Computed values

crystal & symmetry & system & functional & cell volume per atom [Å3/atom] & measured \\
\hline
ZrIrSi & Pnma & - & r2SCAN & 16.0 & - \\
VZn$_3$ & Pm-3m & - & PBE & 14.0 & volume = 14.24 Å³/atom (diffraction) \\
Ir2AlSi & I4/mmm & - & r2SCAN & 13.3 & - \\
Si2(CN2)N2 & Aea2 & - & r2SCAN & 13.2 & - \\
Th & Pm-3n & - & PBE & 32.8 & Th (Fm-3m): volume = 32.86 Å³/atom (diffraction) \\
NiGeSb & Pca21 & - & r2SCAN & 18.1 & - \\
NaPdGe & P4/nmm & - & r2SCAN+rVV10 & 20.4 & - \\
ThCr2Si2-type PrNi$_2$As$_2$ & I4/mmm & - & r2SCAN & 16.8 & - \\
AgAlSe$_2$ & P3m1 & - & r2SCAN+rVV10 & 21.1 & AgAlSe2 (I-42d): volume = 23.83 Å³/atom (diffraction) \\
Er$_4$Cu(C$_2$O$_4$)$_2$(HPO$_3$)$_4$(OH)·7H$_2$O & P1 & - & r2SCANh & 10.3 & - \\
Th$_2$TlC$_2$Te$_2$ & C2/m & - & r2SCAN+rVV10 & 26.0 & - \\
Pt$_4$H & Pm-3m & - & r2SCAN+rVV10 & 12.7 & - \\
ZnAl$_2$O(BO$_3$)$_2$ & R32 & - & r2SCAN+rVV10 & 11.7 & - \\
Ca(OH)I & Pnma & - & r2SCAN+rVV10 & 20.5 & - \\
MgTi$_3$C$_2$ & P6$_3$/mmc & - & r2SCAN & 13.7 & - \\
Pb$_3$Ta$_2$Nb$_2$O$_{13}$ & Cm & - & r2SCAN & 14.9 & - \\
La$_3$Ni$_3$In$_3$H & P3 & NM calculation & r2SCAN & 20.4 & - \\
Pt$_3$Cu$_2$Zn & P-3m1 & - & r2SCAN & 13.6 & - \\
Ho$_2$RhSi$_3$ & P6$_3$/mmc & - & r2SCAN & 18.6 & Ho2RhSi3 (P-62c): volume = 18.41 Å³/atom (diffraction) \\
Cs$_3$InV$_2$O$_8$ & P-3m1 & - & r2SCAN & 18.3 & - \\
Pd$_2$B & Pnnm & - & PBE & 12.9 & volume = 12.47 Å³/atom (diffraction) \\
Y$_2$CuP$_2$I & R3m & - & r2SCAN+rVV10 & 23.6 & - \\
ThCuGeP & P4/nmm & - & r2SCAN & 19.2 & - \\
Sr$_4$Bi$_2$O & I4/mmm & - & r2SCAN+rVV10 & 31.2 & - \\
cubic SrTiO$_3$ & Pm-3m & - & rev-vdW-DF2 & 12.0 & volume = 11.85 Å³/atom (diffraction) \\
CaBe$_2$N$_2$ & I4/mcm & - & r2SCAN & 10.5 & volume = 10.64 Å³/atom (diffraction) \\
ReMn$_2$Ir$_3$ & P4/mmm & - & r2SCAN & 14.0 & - \\
KCuO & I4/mmm & - & r2SCAN+rVV10 & 19.1 & volume = 19.82 Å³/atom (diffraction) \\
LiBiOCl$_2$ & P4/nmm & - & r2SCAN+rVV10 & 18.4 & - \\
antiperovskite Li$_3$OI & - & - & r2SCAN & 14.1 & - \\
La$_2$O$_2$Te & I4/mmm & - & r2SCAN+rVV10 & 22.1 & volume = 22.13 Å³/atom (diffraction) \\
Th3RhIr2Sn3 & P3m1 & - & r2SCAN & 25.5 & - \\